Simulation summary

CuAu-I-type GaSb₀.₅As₀.₅, +1% biaxial strain in the (001) plane; PBE; softest optical mode frequency at q = 0 (negative if unstable) 62.36 cm-1
ordered Hf₀.₇₅Ti₀.₂₅O₂ [No. 65], on the lattice of Hf3ZrO8; SevenNet-l3i5 (machine-learned potential); softest optical mode frequency at q = 0 (negative if unstable) -260.2 cm-1
V₆PtPd [No. 200]; MACE-MPA-0 (machine-learned potential); softest optical mode frequency at q = 0 (negative if unstable) 84.42 cm-1
Ca2ZrPbO6 [P4/mmm]; MACE-MPA-0 (machine-learned potential); softest optical mode frequency at q = 0 (negative if unstable) -232.2 cm-1
VNi4Si10 [R-3m]; SevenNet-0 (machine-learned potential); softest optical mode frequency at q = 0 (negative if unstable) 43.19 cm-1
ordered YTa₀.₅Nb₀.₅O₄ [No. 5], -1.5% uniaxial strain along [001]; MACE-MPA-0 (machine-learned potential); softest optical mode frequency at q = 0 (negative if unstable) 113.1 cm-1
Li₂IrMoO₆ [No. 146]; PET-OMat-S (machine-learned potential); softest optical mode frequency at q = 0 (negative if unstable) 140.1 cm-1
N-phase NaNbO₃; MACE-MPA-0+D3(BJ) (machine-learned potential); softest optical mode frequency at q = 0 (negative if unstable) 100.0 cm-1
InScN2 [R3m], on the lattice of InAlN2; PBEsol; softest optical mode frequency at q = 0 (negative if unstable) 65.58 cm-1; average ε∞ 6.726; directionally averaged long-wavelength refractive index 2.593
BiSbSeTe2 [R3m]; PBE+D3(BJ); softest optical mode frequency at q = 0 (negative if unstable) 45.38 cm-1
ordered In₀.₅Ga₀.₅Se [No. 123]; SevenNet-l3i5 (machine-learned potential); softest optical mode frequency at q = 0 (negative if unstable) 54.39 cm-1
HfSnS₂Se₂ [No. 156], -2.25% uniaxial strain along [11-20], other dimensions held; SevenNet-l3i5+D3(BJ) (machine-learned potential); softest optical mode frequency at q = 0 (negative if unstable) 20.36 cm-1
YF₃ [No. 221], started as R32; PBEsol; softest optical mode frequency at q = 0 (negative if unstable) 92.95 cm-1; average ε∞ 1.984; directionally averaged long-wavelength refractive index 1.409; birefringence (ne − no) 0.000 [measured: YF3 (Pnma): electronic permittivity 2.397 (along b, 295 K, polarized infrared reflectance), refractive index 1.46 (at 2500 nm)]
AlPt₂ [No. 139]; PBE; softest optical mode frequency at q = 0 (negative if unstable) 66.23 cm-1
In2Ga2AsSb3 [R3m]; MACE-MPA-0 (machine-learned potential); softest optical mode frequency at q = 0 (negative if unstable) 31.51 cm-1
ordered ZnS₀.₇₅Te₀.₂₅ [No. 156]; MACE-MPA-0 (machine-learned potential); softest optical mode frequency at q = 0 (negative if unstable) 37.79 cm-1
LiGeNO [Pca21]; MACE-MPA-0 (machine-learned potential); softest optical mode frequency at q = 0 (negative if unstable) 144.2 cm-1
ZrCoSi2 [P4/mmm]; PET-OMat-S (machine-learned potential); softest optical mode frequency at q = 0 (negative if unstable) -70.10 cm-1
NbBi [No. 109], +1.6% biaxial strain in the (001) plane, other dimensions held; PBE; softest optical mode frequency at q = 0 (negative if unstable) 78.59 cm-1
Zr₃Ag [No. 221], -1.5% biaxial strain in the (001) plane, other dimensions held; AM05; softest optical mode frequency at q = 0 (negative if unstable) 120.3 cm-1
ordered ZnSe₀.₅Te₀.₅ [No. 156], +3% shear strain between [11-20] and [1-100]; PBE; softest optical mode frequency at q = 0 (negative if unstable) 43.51 cm-1
ThSbTe [No. 129]; SevenNet-0 (machine-learned potential); softest optical mode frequency at q = 0 (negative if unstable) 40.76 cm-1
GaN, atomically thin sheet; PBEsol; softest optical mode frequency at q = 0 (negative if unstable) 295.1 cm-1
stishovite (SiO₂) [No. 136]; PBEsol; softest optical mode frequency at q = 0 (negative if unstable) 216.3 cm-1; average ε∞ 3.486 [measured: SiO2 (amorphous): electronic permittivity 2.13 (293 K, square of refractive index)]
Ge₅Si [No. 44], +1.5% biaxial strain in the (001) plane; PBEsol; softest optical mode frequency at q = 0 (negative if unstable) 77.32 cm-1
Be₂AsI [No. 156]; PBE+D3(BJ); softest optical mode frequency at q = 0 (negative if unstable) 52.03 cm-1; average ε∞ 6.650; directionally averaged long-wavelength refractive index 2.579; birefringence (ne − no) -0.080
Si3As4 [P31c], -1.2% biaxial strain in the (0001) plane; PBEsol; softest optical mode frequency at q = 0 (negative if unstable) 49.08 cm-1
fluorite-type CoSi₂ [No. 225], -3% biaxial strain in the (001) plane, other dimensions held; PBEsol; softest optical mode frequency at q = 0 (negative if unstable) 361.8 cm-1
ordered InP₀.₅Sb₀.₅ [No. 160]; SevenNet-l3i5 (machine-learned potential); softest optical mode frequency at q = 0 (negative if unstable) 45.45 cm-1
TaS₂, atomically thin sheet, +0.8% biaxial strain in its plane; PBE; softest optical mode frequency at q = 0 (negative if unstable) 214.9 cm-1
SiGe [R-3m], +2% uniaxial strain along [11-20], other dimensions held; Tersoff (force field); softest optical mode frequency at q = 0 (negative if unstable) 123.0 cm-1
ordered Sr₀.₅Ca₀.₅TiO₃ [No. 121], +1.5% shear strain between [100] and [001]; MACE-MPA-0 (machine-learned potential); softest optical mode frequency at q = 0 (negative if unstable) -56.07 cm-1